DFT results

compound; symmetry; case; functional; remark; result; experiment
G-phase MnAl₁₂; -; uniaxial [111] strain of -0.75%; DFT-PBEsol; -; cell volume per atom 15.7 Å^3/atom; -
trigonal LuInCr₂O₈; P3̄m1; -; DFT (r2SCAN); -; formation energy per atom -2.11 eV per atom; -
hexagonal InAl₂C; P6₃/mmc; at a pressure of 2 GPa; OFR2; -; cell volume per atom 14.5 Å^3/atom; -
Heusler TiRu₂Al; -; -; rVV10; -; "single-crystal elastic constant C44 93.25 GPa; Poisson's ratio (Hill) 0.306; polycrystalline longitudinal sound velocity 6.402 km s⁻¹; isotropic aggregate VS 3.385 km s⁻¹; θD from elastic constants 463.8 K"; -
hexagonal niobium(IV) telluride; P6₃/mmc; under biaxial strain of -1% in the (0001) plane; r2SCAN+D3(BJ); -; "density of electronic states g(E) within roughly 0.4 eV on either side of the Fermi level 0.628 states/eV per atom; E_strain 2.229 meV/atom; mean biaxial stress (tension positive) -1.202 GPa"; -
monoclinic C₄F₁₂O₅Sb₂; C2/c; at a pressure of 4 GPa; PET-MAD-S 1.6+D3(BJ) (machine-learned potential); without LO-TO splitting; highest optical phonon frequency at Γ 1637 1/cm; -
orthorhombic ordered In₀.₂Ga₀.₈P₀.₈Sb₀.₂; Imm2; -; vdW-DF3-opt1; doubtful: it includes the strain energy of another functional's geometry; formation energy per atom -0.27 eV per atom; -
tetragonal Sc₄Fe₂O; I4/mmm; -; MACE-MPA-0 (machine-learned potential); -; cell volume per atom 17.9 Å^3/atom; -
triclinic C₁₀H₁₄FeN₄O₁₂; P1̄; -; r2SCAN+rVV10; -; net magnetic moment μ 0.10 μB per atom; -
triclinic TlC₄O₂F₂; P1̄; uniaxial [010] strain of +0.75%; hybrid DFT (HSE06); doubtful: it relaxed to a cell whose proportions differ from the given one's by over 8%; "calculated minimum direct band gap 4.592 eV; E_strain 0.044 meV/atom; uniaxial stress (+ tensile, − compressive) 0.005 GPa"; -
Ge2N2O; Cmc21; +1.5% uniaxial strain along [100]; hybrid DFT (HSE06); -; "a 9.491 Å; unit-cell parameter b 5.758 Å; lattice parameter c 5.118 Å; ρ_calc 4.495 g/cm3; mean distance to the closest neighbouring atom 1.781 Å; smallest first-neighbour distance of oxygen 1.756 Å"; Ge2N2O (Cmc21): a = 9.312, b = 5.755, c = 5.105 Å (diffraction, on the paper's own axes)
monoclinic KP₃O₈; C2/m; -; TPSS; doubtful; directionally averaged hole effective mass (harmonic mean) 2.253 mₑ; -
trigonal Rb₂NaMnH₆; P3̄m1; -; HSEsol; -; calculated band gap 2.58 eV; -
tetragonal CeLaCd₃Pb₃; P4̄m2; -; SevenNet-0 (machine-learned potential); -; formation energy per atom -0.35 eV per atom; -
Ir4BSi; C2/m; -; MACE-MPA-0 (machine-learned potential); -; "polycrystalline shear modulus in the Voigt-Reuss-Hill approximation 55.20 GPa; E_VRH 154.0 GPa; Poisson's ratio (Hill) 0.395; polycrystalline longitudinal sound velocity 4.447 km s⁻¹; isotropic aggregate VS 1.853 km s⁻¹; θD from elastic constants 259.5 K"; -
monoclinic ordered In₀.₅GaAl₀.₅PN; P2; -; AM05; -; density of electronic states g(E) within roughly 0.2 eV on either side of the Fermi level 0.069 states/eV per atom; -